First-principles data

crystal & symmetry & system & theory & remark & top zone-centre optical mode [cm⁻¹] & experimental value \\
\hline
SbGaAlN3 & Cc, #9 & - & SevenNet-0+D3(BJ) (machine-learned potential) & without LO-TO splitting & 735 & - \\
matlockite (PbFCl) & - & -2.25% biaxial strain in (001), no Poisson relaxation & PBEsol & without LO-TO splitting & 300 & - \\
NaMgF3 & Pnma & +2.25% biaxial strain in the (001) plane & r²SCAN & without LO-TO splitting & 484 & - \\
MgGeN2 & R3m & - & PET-MAD-S 1.6 (machine-learned potential) & without LO-TO splitting & 854 & - \\
B1 sodium bromide & - & - & PBE & without LO-TO splitting & 120 & NaBr (Fm-3m): highest zone-centre phonon = 135 cm⁻¹ (film, far-infrared transmission) \\
alpha-Zr & P63/mmc & +1% uniaxial strain along [0001], other dimensions held & PET-OMAD-S (machine-learned potential) & without LO-TO splitting & 155 & - \\
Mo3W5N8 & Cm, #8 & - & PET-OMat-S (machine-learned potential) & without LO-TO splitting & 651 & - \\
In2GaAlO6 & R3, #146 & - & MACE-MPA-0 (machine-learned potential) & without LO-TO splitting & 629 & - \\
GeSi7 & Pmm2, #25 & - & PET-OMAD-S (machine-learned potential) & without LO-TO splitting & 498 & - \\
HfZrSi2O8 & C222, #21 & -1% [100] uniaxial strain & PET-OMAD-S (machine-learned potential) & without LO-TO splitting & 891 & unstrained HfZrSi2O8 (alloy, I41/amd): highest zone-centre phonon = 1014 cm⁻¹ (Raman spectroscopy) \\
In2GaAlSe6 & Cm, #8 & - & MACE-MPA-0 (machine-learned potential) & without LO-TO splitting & 407 & - \\
Al3P2Sb & P3m1, #156 & - & PBEsol & without LO-TO splitting & 429 & - \\
TaCo2Ag & P4/mmm, #123 & - & PBE & without LO-TO splitting & 252 & - \\
Pb3Mg2S3Se2 & R3m, #160 & - & PET-OMat-S (machine-learned potential) & without LO-TO splitting & 301 & - \\
In2GaPAs2 & Imm2, #44 & (100)-plane biaxial strain: +0.5% & MACE-MPA-0 (machine-learned potential) & without LO-TO splitting & 305 & - \\
CdZnSSe & Pmm2, #25 & +2.25% biaxial strain in (100), no Poisson relaxation & r²SCAN & without LO-TO splitting & 253 & - \\
In2PAs & P-4m2 & +2.4% shear strain between [110] and [001] & RPBE & without LO-TO splitting & 277 & - \\
chalcopyrite copper indium diselenide & I-42d, #122 & (001)-plane biaxial strain: +1.5% & PBEsol & without LO-TO splitting & 205 & unstrained CuInSe2 (I-42d): highest zone-centre phonon = 212 cm⁻¹ (unpolarised far-infrared reflectivity) \\
AuVO2 & R-3m, #166 & - & PET-OMAD-S (machine-learned potential) & without LO-TO splitting & 644 & - \\
InGaS2 & P-6m2 & - & PBE+D3 & without LO-TO splitting & 352 & - \\
SnGe3Se4 & Cmmm, #65 & - & PET-OMAD-S (machine-learned potential) & without LO-TO splitting & 162 & - \\
Fe3AlSi & Pm-3m, #221 & - & PBEsol & without LO-TO splitting & 643 & - \\
K2Ag2SeTe & P4mm, #99 & +1.6% [001] uniaxial strain & PET-OMat-S+D3(BJ) (machine-learned potential) & without LO-TO splitting & 148 & - \\
VSSe & - & atomically thin sheet, under an in-plane biaxial strain of -1% & PBE & without LO-TO splitting & 412 & - \\